compound & space group & system & functional & remark & volume [Å3/atom] & experiment \\
\hline
NaBeAs & P6_3/mmc & biaxially strained by -1% in the (10-10) plane & DFT-r2SCAN & - & 18.3 & unstrained NaBeAs (P63/mmc): volume 18.85 Å³/atom (diffraction) \\
BaSr3O8 & Fmmm & uniaxial strain ∥ [001]: -2% & PET-OMAD-S (machine-learned potential) & - & 15.4 & - \\
V2Nb2O7 & C2/m & - & PET-OMat-S (machine-learned potential) & - & 14.7 & - \\
HfRhIn5 & P4/mmm & P = 0.5 GPa & DFT-PBEsol & - & 21.0 & - \\
C20H14N2O8 & P-1 & - & HSE06+D3(BJ) & - & 9.8 & volume 9.84 Å³/atom (296 K, diffraction) \\
Sr2Ca3Pt2 & C2/m & - & DFT-PBEsol & - & 30.0 & - \\
LaMnIn5 & P4/mmm & -0.5% biaxial strain in the (100) plane & DFT-r2SCAN & doubtful & 25.1 & - \\
SrAg2GeS2Se2 & P1 & biaxially strained by -2% in the (010) plane & DFT-PBEsol & - & 23.0 & - \\